Computed values

compound & space group & system & theory & result & lab value \\
\hline
MnV$_4$ & #87 & - & r2SCAN meta-GGA & K$_0$ 216 GPa & - \\
O$_{12}$Sr$_4$TiZr$_3$ & #123 & at 2 GPa & TPSS & computed smallest direct gap 2.416 eV & - \\
Cd2CoC10N4O8H14Cl4 & P-1 & - & r2SCAN meta-GGA & θ$_D$ from elastic constants 269.0 K & - \\
Sn2MgO3 & Pmn21 & +2% biaxial strain in the (001) plane & WC & computed band-gap energy 1.44 eV & - \\
AgCa & #221 & - & HSE06 hybrid DFT & atomic volume 26.5 Å3/atom & AgCa (Cmcm): volume = 27.22 Å³/atom (diffraction) \\
WPd4 & I4/m & - & r²SCAN+rVV10 & computed band-gap energy 0.00 eV & - \\
AgCu$_3$ & #12 & (001) in-plane biaxial strain of +2.4% & EAM (force field) & strain energy per atom 6.316 meV/atom; mean in-plane stress (negative in compression) 2.877 GPa & - \\
HfZnZr$_4$ & #123 & (100) in-plane biaxial strain of +1.5%, no out-of-plane cell relaxation & vdW-DF-cx & N(E) within ~0.2 eV of E$_F$ 1.364 states/eV per atom & - \\
Fe$_2$Mn$_2$Pt$_3$ & #8 & at the lattice parameters of Mn$_2$Fe$_2$Co$_3$ & r2SCAN meta-GGA & N(E) within ~0.2 eV of E$_F$ 0.739 states/eV per atom; spin polarization near the Fermi level 9.49 %; max. atomic spin moment m$_s$ 3.274 μ_B & - \\
CdHgZn3Se5 & Imm2 & +2% biaxial strain in the (001) plane & r2SCAN meta-GGA & reciprocal of the direction-averaged inverse hole effective mass 0.220 m_e; strain energy per atom 3.320 meV/atom; mean in-plane stress (negative in compression) 1.149 GPa & - \\
Al$_3$Ca$_2$MgNi$_4$ & #115 & - & GGA-PBEsol & N(E) within ~0.2 eV of E$_F$ 0.533 states/eV per atom & - \\
cerium fluorosulfide & #129 & - & GGA-PBEsol & ΔH$_f$ -2.92 eV/atom & - \\